[DFT (PBE)] elpasolite K2NaRhF6 in Fm-3m: volume = 15.4 A^3/atom [lab value: volume = 14.62 Å³/atom (diffraction)]
[r2SCAN meta-GGA] VNiPd2 in P4/mmm: volume = 13.4 A^3/atom
[r²SCAN+rVV10] La3SnSe3 in C2: volume = 28.1 A^3/atom
[r²SCAN+rVV10] Sc3B5C in P-62m: volume = 9.6 A^3/atom
[r2SCAN meta-GGA] Fe3Se5S in P2/m: volume = 16.0 A^3/atom
[r2SCAN meta-GGA] NaV2O4 in P2/m: volume = 11.6 A^3/atom [lab value: NaV2O4 (C2/c): volume = 11.58 Å³/atom (293 K, diffraction)]
[r²SCAN+rVV10] Be2SbO2 in P21/c: volume = 15.0 A^3/atom
[DFT (PBE)] K2AlIO6 in Fm-3m: volume = 11.8 A^3/atom
[r2SCAN meta-GGA] Rh3Be4 in I4/mmm: volume = 10.2 A^3/atom
[r2SCAN meta-GGA] Ti3In in Pm-3n: volume = 18.1 A^3/atom
[DFT (PBE)] V12S7 in P-6: volume = 12.5 A^3/atom
[r2SCAN meta-GGA] BaTa2Se4 in Pmm2, NSP calculation: volume = 25.1 A^3/atom
[HSE06 hybrid DFT] ZnS2O7 in P1: volume = 14.3 A^3/atom
[r2SCAN meta-GGA] Na3Tl2OsO6 in C2/m: volume = 14.1 A^3/atom
[r2SCAN meta-GGA] SrCa2SnO in P4/mmm: volume = 24.1 A^3/atom
[r2SCAN meta-GGA] Li2Fe2TeSe3 in C2: volume = 24.5 A^3/atom
[HSE06 hybrid DFT] NaCd3SeI5 in Cm: volume = 41.9 A^3/atom
[r²SCAN+U] Fe8O11 in C2: volume = 11.8 A^3/atom
[r²SCANh] Ra2AcTaO6 in P1: volume = 17.7 A^3/atom
[r²SCAN+rVV10] Rb5NaSe3 in Imm2: volume = 39.7 A^3/atom
[r2SCAN meta-GGA] Pd8Au in I4/mmm: volume = 15.2 A^3/atom
[r²SCAN+rVV10] FrCs4AgBi2 in R-3m: volume = 47.1 A^3/atom
[DFT (PBE)] BaPr2MnS5 in I4/mcm: volume = 24.1 A^3/atom [lab value: volume = 23.84 Å³/atom (diffraction)]
[r2SCAN meta-GGA] MnRhZn in I4mm: volume = 13.9 A^3/atom